Computed values

Task: estimate the DFT-r2SCAN result for CCsN [R3m].
Answer: computed lowest direct bandgap 5.99 eV

Q: What does r²SCAN+rVV10 give for the La-Mn-Bi compound LaMnBi [P2<sub>1</sub>/m]?
A: The highest magnetic moment on any atom is 4.05 Bohr magnetons, the saturation magnetic polarisation J<sub>s</sub> is 0.00 T, the magnitude of the spin polarization at the Fermi level is 0.00 % and the E(lowest non-FM order) − E(FM) is -20.5 meV per magnetic atom.

Task: estimate the r²SCAN+rVV10 result for the (101) surface plane of cobalt sulfide (CoS<sub>2</sub>) [Pnnm].
Answer: surface energy 0.70 J/m^2

Q: What does DFT-r2SCAN give for Ca<sub>18</sub>Li<sub>4</sub>N<sub>9</sub>Ni<sub>5</sub>Pd<sub>9</sub> [Pmmm]?
A: The net magnetic moment μ is 0.00 μB per atom.

Q: What does r²SCAN+DMFT at 600 K give for lead copper oxide (Pb<sub>3</sub>Cu<sub>8</sub>O<sub>16</sub>) [P-4] (double counting: following, bands: r2scan, kelvin: 600)?
A: The relative DMFT spectral weight of the magnetic ions at the poorer gap edge (taken as 0 for no gap or a gap set by a wide band) is 0.00 %.

Q: What does r²SCAN+rVV10 give for titanium gold arsenide (Ti<sub>2</sub>Au<sub>5</sub>As<sub>2</sub>) [Pmc2<sub>1</sub>]?
A: The theoretical density is 12.97 g/cm³, the E<sub>hull</sub> (compound itself excluded from the hull) is 71 meV/atom, the cohesive energy of the solid is 4.30 eV/atom and the density of states at the Fermi level is 0.51 per eV per atom.

Task: estimate the DFT-r2SCAN result for niobium molybdenum nitride (NbMo<sub>2</sub>N<sub>3</sub>) [Pmn2<sub>1</sub>].
Answer: cell volume per atom 10.3 Å^3/atom

Q: What does DFT-HSE06 give for MoO<sub>4</sub>Sb [I4<sub>1</sub>md]?
A: The E<sub>f</sub> is -1.52 eV/atom.

Q: What does DFT-r2SCAN give for scandium nickel hydride (ScNi<sub>3</sub>H) [Pm-3m]?
A: The computed band gap is 0.00 eV.

Q: What does DFT-r2SCAN give for sodium bromate (NaBrO3) [R3c]?
A: The E<sub>f</sub> is -0.59 eV/atom.
Experiment gives NaBrO3 (P213) a formation enthalpy of -334.1 kJ/mol (298.15 K, National Bureau of Standards evaluation of thermochemical measurements).

Task: estimate the DFT-r2SCAN result for PdAgGa2 [P42/mnm].
Answer: E<sub>f</sub> -0.20 eV/atom

Task: estimate the r²SCAN+U+rVV10 result for SnMo2O6 [P42/mnm].
Answer: E<sub>f</sub> -2.02 eV/atom